| crystal | symmetry | case | measured | functional | theoretical electronic band gap [eV] |
|---|---|---|---|---|---|
| CdSnO₃ | R32 | - | CdSnO3 (perovskite): band gap 3.0 eV | HSE06@PBE | 2.03 |
| WZ InP | - | -1% (0001) biaxial strain | InP (P63mc): band gap 1.42 eV (nanostructure, 300 K, photoluminescence) | GW (G0W0 from PBE) | 1.40 |
| Ga2AlPAs2 | P3m1 | -1% biaxial strain in the (0001) plane | - | PBE | 0.87 |
| Zr₂TiSnS₈ | C2/m | C2/m-type order, 33% pairs of dissimilar atoms | - | r2SCAN+rVV10 | 0.56 |
| ScBa₂BiO₆ | P4/mmm | - | - | HSE06 | 0.37 |
| Sn₂SSe | Pmn2₁ | -1.5% (010) biaxial strain | - | HSE06 | 0.77 |
| CaMn₂PAs | P3m1 | at 8 GPa | - | PBE | 0.00 |
| wurtzite CdO | - | -1% (112̄0) biaxial strain | CdO (Fm-3m): optical gap 2.29 eV (polycrystal, direct, Burstein-shifted, electron concentration 0.9 to 1.6e20 cm-3, photocurrent quantum yield spectra) | LDA (VWN) | 0.00 |